Computed values

Crystal, Space group, Functional, Remark, Result, experiment
cubic ZrMnNi2, Fm-3m, DFT-r2SCAN, -, ρ 7.57 g/cm3; signed distance to the hull of all other phases (positive above) 63 meV per atom; atomisation energy per atom 4.87 eV atom⁻¹; DOS(EF) 0.87 per eV per atom, -
tetragonal UTa4Si3, I4/mcm, DFT-PBE, -, net magnetic moment μ 0.00 μB per atom, -
monoclinic S8O, Cm, r²SCAN+D4, -, mean atomic volume 26.1 Å3/atom, S8O (Pca21): volume = 23.66 Å³/atom (diffraction)
cubic CaIn2S4, -, DFT-HSE06, -, calculated Eg^dir 2.75 eV, band gap = 1.98 eV
monoclinic NaZnBeF5, C2/c, DFT-r2SCAN, -, net magnetic moment μ 0.00 μB per atom, -
tetragonal TmPt3B, P4mm, DFT-PBE, 4f moments left out, net magnetic moment μ 0.00 μB per atom, -
CdCN2, R3m, r²SCAN+rVV10, -, O2 uptake by weight in the first reaction step 31.5 %, -
tetragonal KTiF4, P4/mmm, DFT-PBEsol, -, ρ 2.76 g/cm3; DOS(EF) 0.55 per eV per atom, -
rhombohedral TlCoS2, R-3m, r²SCAN+rVV10, -, calculated Eg 0.00 eV, -
Pd3F8, C2/m, DFT-r2SCAN, -, degree of spin polarisation of a current flowing in the best direction 0.0 %; largest altermagnetic band splitting 0.00 eV; average altermagnetic (AM) splitting of opposite-spin bands 0.000 eV, -
cubic SrZrF6, Fm-3m, DFT-HSE06, -, calculated Eg^dir 9.34 eV, -
monoclinic Li8Sb2O9, C2/m, DFT-HSE06, -, calculated Eg^dir 4.51 eV, -